Computed values

Q: What does r²SCAN give for Hg3S2Se (Cm)?
A: The density is 7.542 g/cm³, the mean distance to the nearest neighbour is 2.589 Å, the lattice constant a is 15.74 Å, the lattice constant b is 4.259 Å, the lattice constant c is 10.15 Å and the β of the conventional cell is 105.4 °.

Q: What does SevenNet-0 (machine-learned potential) give for MnCuTe2 (R-3m)?
A: The bulk modulus is 62 GPa.

Q: What does vdW-DF2 give for Ti2HfSiO8 (Pm)?
A: The hole mass (harmonic mean over directions) is 1.998 m_e.

Task: estimate the r²SCAN result for HfTi3Si4 (Pm) (+2.25% shear strain between [100] and [010]).
Answer: mean distance to the nearest neighbour 2.485 Å, shortest distance from Hf to its first shell of neighbours 2.636 Å and longest distance from Hf to its first shell of neighbours 2.867 Å

Experiment gives PtCo (P4/mmm) an ordered moment of 1.7 μB (for Co, on a powder).
Q: What does WC give for PtCo (Pm-3m) (at 4 GPa)?
A: The density of states within about 0.2 eV of the Fermi level is 1.697 states/eV per atom, the mean Fermi velocity is 2.349 10⁵ m/s, the spin polarisation near the Fermi level is -77.29 % and the largest spin moment on one atom is 1.864 μB.

Q: What does LAK give for ReAuO4 (I41/a) (remark: doubtful: it includes the strain energy of another functional's geometry)?
A: The energy of formation is -1.2 eV per atom.

Experimentally, Ca2GeO4 (α) has a density of 3.62 g/cm³.
Q: What does GGA-PBEsol give for Ca2GeO4 (calcium orthogermanate) (P-3m1)?
A: The density is 3.745 g/cm³, the mean distance to the nearest neighbour is 1.881 Å, the lattice constant a is 5.713 Å, the lattice constant c is 6.801 Å and the shortest distance from Ca to another atom is 2.059 Å.

Task: estimate the GGA-PBEsol result for ZnCrF6 (R-3) (on the lattice of ZnPtF6).
Answer: net moment 0.2 μB per atom

Q: What does GGA-PBEsol give for InAg (P3m1) (+0.8% biaxial strain in the (0001) plane)?
A: The energy relative to the unstrained cell is 0.663 meV/atom and the mean in-plane stress, positive in tension is 0.617 GPa.

Task: estimate the PBE+U result for Fe11WGd (Imm2).
Answer: calculated gap between filled and empty bands at the mesh's k-points, which can be wider than the band gap (0 if under 0.1 eV) 0.00 eV

Q: What does DFT-LDA give for Ni (nickel) (I4/mmm) (remark: doubtful)?
A: The spin polarisation near the Fermi level is -41.87 %.

Task: estimate the r²SCAN result for TiMg2SiO6 (R3) (remark: doubtful: it includes the strain energy of another functional's geometry).
Answer: energy of formation -3.1 eV per atom

Task: estimate the GGA-PBEsol result for Zn3MgHg2Se6 (P1) (P1 order with 43% unlike pairs).
Answer: calculated band gap 0.5 eV

Task: estimate the rev-vdW-DF2 result for ordered FeSe0.5Te0.5 (P4mm) (-1.2% biaxial strain in the (001) plane).
Answer: strain normal to the (001) plane 1.182 %

Q: What does mBJ give for LiBS2 (lithium metathioborate) (R3m) (at 2 GPa)?
A: The mean electron mass is 0.50 electron masses.

Q: What does RPBE give for TiNiAl2 (Fm-3m) (at 4.5 GPa) (remark: doubtful)?
A: The net moment is 0.3 μB per atom.